Computed values

| crystal | space group | system | lab value | theory | remark | result |
|---|---|---|---|---|---|---|
| monoclinic YLuC3N6 | #8 | - | - | HSE | - | theoretical min. direct gap 3.847 eV; median energy of optical transitions 8.326 eV |
| monoclinic PtCoAl | #12 | - | - | EAM (force field) | - | bulk modulus B 187 GPa |
| CrB-type VB | Cmcm | -3% uniaxial strain along [010] | unstrained VB (Cmcm): volume 9.43 Å³/atom (diffraction) | PET-OMAD-S (machine-learned potential) | - | volume 8.7 Å³ per atom |
| BaSnO2 | Pmmn | - | - | r2SCAN+rVV10 | - | strong optical absorption onset E_onset at 10 μm⁻¹ 1.614 eV; reflectivity R(λ = 589 nm) 10.13 %; optical constant n at 589 nm 1.858; k at 589 nm 0.318; optical constant n at 193 nm 1.969; k at 193 nm 1.023 |
| orthorhombic Ag3NbS2Se2 | #35 | - | - | GGA-PBEsol | - | volume 27.0 Å³ per atom |
| orthorhombic ZnNi5 | #65 | - | - | r²SCAN | - | E_form -0.07 eV atom⁻¹ |
| Ag3Au5Al6 | Amm2 | at 5 GPa | - | r²SCAN | - | volume 15.8 Å³ per atom |
| Au3PO4 | P-43m | - | - | MACE-MPA-0 (machine-learned potential) | - | lowest ω_opt(Γ) (< 0 if imaginary) -87.80 cm^-1 |
| GeSn6C | Amm2 | - | - | r²SCAN | - | reflectivity R(λ = 589 nm) 39.42 %; optical constant n at 589 nm 3.872; k at 589 nm 1.353; optical constant n at 193 nm 0.789; k at 193 nm 2.209 |
| NaSbS2 | C2/c | - | - | LDA | - | E_form -0.89 eV atom⁻¹ |
| orthorhombic Sc2ZrNiCu2Al3 | #38 | +1.5% biaxial strain in the (100) plane | - | HSE | - | volume 16.5 Å³ per atom |
| tetragonal Ag9Zn | #83 | - | - | SevenNet-0 (machine-learned potential) | - | volume 17.8 Å³ per atom |
| hexagonal Sc2PtPdGa2 | #187 | on the lattice of Ti2PtPdGa2 | - | r²SCAN | - | mean nearest-neighbour distance 2.590 Å; ⟨dNN⟩ (Sc site, 14-fold coordination) 2.856 Å |
| tetragonal NbCo3Al2 | #123 | - | - | r²SCAN | doubtful: it includes the strain energy of another functional's geometry | E_form -0.39 eV atom⁻¹ |
| orthorhombic ScSiNO2 | #74 | - | - | SevenNet-l3i5 (machine-learned potential) | without LO-TO splitting | highest-frequency Γ mode without LO–TO splitting 895 cm^-1 |
| tetragonal CrRhPd6 | #123 | -3% biaxial strain in the (110) plane | - | r2SCAN+rVV10 | doubtful | total magnetic moment per atom 0.00 μ_B/atom |
| monoclinic C14H18Ag2Cl4As2 | #12 | - | - | HSE06+D3(BJ) | doubtful: it includes the strain energy of another functional's geometry | E_form -0.05 eV atom⁻¹ |
| hexagonal Mg2CoSn | #194 | - | - | r²SCAN | - | volume 18.0 Å³ per atom |
| FrMnBi | P4/nmm | - | - | PBEsol+SOC | - | largest on-site spin moment 3.896 μ_B; maximum absolute site-resolved orbital moment m_orb 0.106 μ_B |
| monoclinic TaNb4TiC3 | #8 | - | - | HSE | - | average DOS within approximately ±0.2 eV of the Fermi level 0.249 states/eV per atom |
| half-Heusler HfNiSn | #216 | - | shear modulus 65.9 GPa (half-Heusler, isotropic polycrystal, printed as c44, RUS), Young's modulus 161.1 GPa (half-Heusler, polycrystal, RUS) | GGA-PBEsol | - | Hill shear modulus 84.38 GPa; polycrystalline Young's modulus (Hill) 210.7 GPa; c11 264.1 GPa; c12 77.21 GPa; c44 78.84 GPa |
| monoclinic W2N3Br3 | #6 | - | - | rev-vdW-DF2 | - | volume 19.2 Å³ per atom |
| cubic TaGe | #216 | - | - | revTPSS | doubtful: it includes the strain energy of another functional's geometry | structural energy difference relative to the P213 form 1583 meV atom⁻¹ |
| 2H-GaAs | - | +3.6% shear strain between [0001] and [1-100] | unstrained GaAs (phase not stated): electron mass 0.067 m_e (isotropic) | PBEsol+D3(BJ) | - | CBM effective mass 0.04 mₑ |